Simulation summary

MgZnSc4O8 (F-43m, No. 216) (+2.4% uniaxial strain parallel to [001]) was studied in PBE0, where its computed lowest direct band-gap energy E_dir equals 6.064 eV.
InGaP2 (P-4m2) (on the lattice of InGaAs2) was studied in r²SCANh, where its computed lowest direct band-gap energy E_dir equals 1.199 eV. When unstrained Ga0.5In0.5P (alloy, F-43m) is measured, the band gap is 1.9 eV (298 K, direct, random alloy (disordered Ga/In)).
Within DFT-PBE, ilmenite-type NaNbO3 (R-3) is found to have a computed lowest direct band-gap energy E_dir of 4.096 eV. As measured, NaNbO3 (Pbcm) has a smallest direct gap of 4.45 eV (295 K, spectroscopic ellipsometry).
Within r²SCAN+rVV10, In2B3N5 (Fmm2) is found to have a computed lowest direct band-gap energy E_dir of 2.913 eV.
Ca4GeN4 (P21/c) (+1.5% biaxial strain in the (010) plane) was studied in DFT-PBEsol, where its computed lowest direct band-gap energy E_dir equals 1.426 eV.
Within HSEsol, SrSc2HfO6 (P4/mmm, No. 123) is found to have a computed lowest direct band-gap energy E_dir of 2.950 eV.
La2YAl3O9 (P4/mmm, No. 123) (under biaxial strain of +1.5% in the (001) plane, other dimensions fixed) was studied in LAK, where its computed lowest direct band-gap energy E_dir equals 4.075 eV.
HfSiO4 (Cmmm) was studied in B3LYP, where its computed lowest direct band-gap energy E_dir equals 3.963 eV.
LaYAl2O6 (P-3m1, No. 164) was studied in HSE06@PBE, where its computed lowest direct band-gap energy E_dir equals 5.457 eV.
Within HSEsol, CuAlNF (P3m1, No. 156) is found to have a computed lowest direct band-gap energy E_dir of 3.065 eV.
Within DFT-PBEsol, BaTiTe2H2 (Pmm2, No. 25) is found to have a computed lowest direct band-gap energy E_dir of 0.241 eV.
CdTiO3 (R3c, No. 161) was studied in PBE+U, where its computed lowest direct band-gap energy E_dir equals 2.658 eV. In experiments on CdTiO3 (Pnma), the band gap is 2.8 eV (powder, diffuse reflectance).
HfZrS2Se2 (Cm, No. 8) (+2.25% uniaxial strain parallel to [001]) was studied in GW (G₀W₀@PBE), where its computed lowest direct band-gap energy E_dir equals 1.212 eV.
Within DFT (LDA), ordered MgS0.5Se0.5 (R3m, No. 160) is found to have a computed lowest direct band-gap energy E_dir of 2.389 eV.
In3ScO6 (R3, No. 146) was studied in hybrid DFT (HSE06), where its computed lowest direct band-gap energy E_dir equals 3.550 eV.
Within r²SCANh, GaS (R-3m) (-2.4% biaxial strain in the (0001) plane) is found to have a computed lowest direct band-gap energy E_dir of 3.079 eV. Measurements on GaS (3-layer polytype, R-3m) find a band gap of 2.55 eV (film, room-temperature photoluminescence).
Pb2HfTiO6 (R3m, No. 160) was studied in hybrid DFT (HSE06), where its computed lowest direct band-gap energy E_dir equals 4.199 eV.
Within DFT (LDA), ordered AlP0.5As0.5 (P3m1, No. 156) (-2% uniaxial strain parallel to [0001]) is found to have a computed lowest direct band-gap energy E_dir of 1.689 eV.
Within HSE06@PBE, CaH2GeO4 (I-42d) (at 6 GPa) is found to have a computed lowest direct band-gap energy E_dir of 6.498 eV.
Within HSE06@PBE, Na2AgI3 (P-3m1) is found to have a computed lowest direct band-gap energy E_dir of 3.592 eV.
ordered GaP0.5As0.5 (Cm, No. 8) (-2% isotropic strain within the (100) plane) was studied in HSE06@PBE, where its computed lowest direct band-gap energy E_dir equals 2.025 eV. Experimentally, GaP0.5As0.5 (alloy, F-43m) has a smallest direct gap of 2.04 eV (polycrystal, 1e+17 carriers per cm³, 300 K, electroreflectance).
NaYZr2O6 (Amm2, No. 38) (P = 6 GPa) was studied in DFT-PBEsol, where its computed lowest direct band-gap energy E_dir equals 3.778 eV.
Within DFT-PBE, wurtzite CuCl (under biaxial strain of +1% in the (0001) plane, other dimensions fixed) is found to have a computed lowest direct band-gap energy E_dir of 0.503 eV. As measured, unstrained CuCl (F-43m) has a band gap of 3.31 eV.
Within DFT (LDA), BaPbZr2O6 (P4/mmm, No. 123) (-1.5% uniaxial strain parallel to [110]) is found to have a computed lowest direct band-gap energy E_dir of 3.512 eV.